First-principles data

With PBEsol, we obtain for YTlO3 (R32) a formation energy of -2.1 eV atom⁻¹.
Calculations on PtCuAl4 (Cmmm) with r²SCAN yield a formation energy of -0.4 eV atom⁻¹.
With PBE+D3, we obtain for Ba3NBi (P63/mmc, hexagonal) (remark: doubtful: it includes the strain energy of another functional's geometry) a formation energy of -0.9 eV atom⁻¹.
Calculations on Ga2PI (R3m, rhombohedral) with PET-MAD-S 1.6 (machine-learned potential) (remark: doubtful: it includes the strain energy of another functional's geometry) yield a formation energy of -0.2 eV atom⁻¹.
Calculations on PtPdSe2S2 (P21) with LDA (remark: doubtful: it relaxed to a cell whose proportions differ from the given one's by over 8%) yield a formation energy of -0.3 eV atom⁻¹.
Calculations on Li2NiAs2 (Cmcm) with PBE yield a formation energy of -0.5 eV atom⁻¹.
With PET-OMAD-S (machine-learned potential), we obtain for AlBAs2 (Amm2, orthorhombic) (remark: doubtful: it includes the strain energy of another functional's geometry) a formation energy of 0.4 eV atom⁻¹.
With PBEsol, we obtain for AgAl (P-6m2, hexagonal) a formation energy of -0.1 eV atom⁻¹.
With SevenNet-0 (machine-learned potential), we obtain for Zn4SnSiO8 (I-4, tetragonal) a formation energy of -1.7 eV atom⁻¹.
With PBEsol, we obtain for In2AlAs2Sb (P3m1, trigonal) a formation energy of -0.2 eV atom⁻¹.
Calculations on Rh2P (Fm-3m) with PBEsol yield a formation energy of -0.8 eV atom⁻¹.
Calculations on In3GaSb4 (P-43m) with revPBE+D3 yield a formation energy of -0.1 eV atom⁻¹.
With r²SCAN+rVV10, we obtain for θ-Ni2Si (P63/mmc, hexagonal) (remark: doubtful: it includes the strain energy of another functional's geometry) a formation energy of -0.5 eV atom⁻¹. Experimentally, Ni2Si (Pnma) has a formation enthalpy of -141 kJ/mol, or -0.486 eV/atom (thermochemical value of Oelsen and Samson-Himmelstjerna).
With vdW-DF-cx, we obtain for ZrTi3Si4 (Pm, monoclinic) a formation energy of -0.8 eV atom⁻¹.
With rev-vdW-DF2, we obtain for MgZn2Sn3O6 (P4mm, tetragonal) a formation energy of -1.5 eV atom⁻¹.
With PBEsol, we obtain for W3Ta3Co7 (R3m, rhombohedral) a formation energy of -0.2 eV atom⁻¹.